Simulation summary

When WNi4P16 (space group #15) is calculated with r2SCAN, the computed energy band gap is 0.00 eV.
When AlAsO4 (aluminum arsenate) (space group #109) is calculated with HSE06, the computed energy band gap is 2.90 eV.
When LiSrGe2 (space group #62) is calculated with r2SCAN+rVV10, the computed energy band gap is 0.00 eV.
When PbZnTe2 (space group #156) is calculated with HSE06, the computed energy band gap is 1.26 eV.
When Li8Ta2O5F4 (space group #10) is calculated with r2SCAN+rVV10, the computed energy band gap is 2.34 eV.
We ran HSE06 on SnBr2 (tin(II) bromide) (space group #52) and found that its computed energy band gap is 2.89 eV. Experimentally, SnBr2 (Pnma) has a band gap of 3.4 eV.
When perovskite praseodymium scandate is calculated with LDA (remark: 4f levels left out), the computed energy band gap is 4.33 eV. Measurements on it find a band gap of 4.74 eV.
We ran HSE06 on Cs2CaF4 (space group I4/mmm) and found that its computed energy band gap is 8.19 eV.
We ran HSE06 on MgPtI6 (space group #148) and found that its computed energy band gap is 1.01 eV.
When Ti2O3F2 (space group #65) is calculated with r2SCAN, the computed energy band gap is 3.05 eV.
When In2IBr (space group Pmmn) is calculated with r2SCAN, the computed energy band gap is 1.36 eV.
We ran HSE06 on CuGa2Si2As5 (space group #5) and found that its computed energy band gap is 1.36 eV.
We ran HSE06 on La2W3O12 (space group C2/c) and found that its computed energy band gap is 5.35 eV.
We ran DD-RSH-CAM with spin-orbit coupling on Ca2SeS (space group R-3m) and found that its computed energy band gap is 3.69 eV.
When ilmenite TiSnO3 is calculated with G0W0 with spin-orbit coupling, the computed energy band gap is 2.85 eV. In the lab, TiSnO3 (R-3) shows a band gap of 1.82 eV (powder, diffuse reflectance).
When Cs2Ti3O7 (space group #15) is calculated with r2SCAN+rVV10, the computed energy band gap is 4.17 eV.